DFT results

Formula & Space group & System & Theory & Remark & Result & measured \\
\hline
Pt2In3 & P-3m1 & Li substituting for In (11-fold site), 1 in 18 & r2SCAN meta-GGA & - & density of states within about 0.4 eV of the Fermi level 0.242 states/eV per atom & - \\
tetragonal Mn$_3$Si$_4$ & I4/mmm, tetragonal & silicon-site zinc (next to 8 Mn and 6 Si), site fraction 1/20 & GGA-PBEsol & - & substitution energy 1.2 eV & - \\
V3AgS6 & R-3 & (11-20) surface, 5.5 Å film & vdW-DF-cx & doubtful: it includes the strain energy of another functional's geometry & surface energy 0.6 J/m² & - \\
Y2LuAlO6 & R-3 & - & HSE06 hybrid DFT & - & lattice constant a 5.606 Å; lattice constant c 13.38 Å & - \\
monoclinic BiClO$_2$Sr & P2$_1$/m, monoclinic & neutral chlorine vacancy defect, supercell of 30 atoms & DD-RSH-CAM & - & calculated widest gap near the Fermi level 3.556 eV; calculated gap between filled and empty levels 1.449 eV; net spin moment of the cell 1 μB; largest spin moment on one atom 0.037 μB & undoped BiClO2Sr (Cmcm): band gap 3.5 eV (powder) \\
tetragonal Al$_2$NbRh & P4/mmm, tetragonal & (110)-oriented surface, t$_{film}$ = 10.4 Å & GGA-PBEsol & - & surface energy 2.1 J/m² & - \\
Rb4GeO4 & P-1 & - & r2SCAN meta-GGA & - & mean electron effective mass 0.40 electron masses & - \\
tetragonal ordered HgS$_{0.4}$Te$_{0.6}$ & I-4m2, tetragonal & sulfur-site arsenic, site fraction 1/10 & r2SCAN meta-GGA & - & lattice constant a 4.465 Å; lattice constant c 31.66 Å; mean distance from the doped site to its 4 nearest neighbours 2.577 Å; change in volume per atom 0.126 % & - \\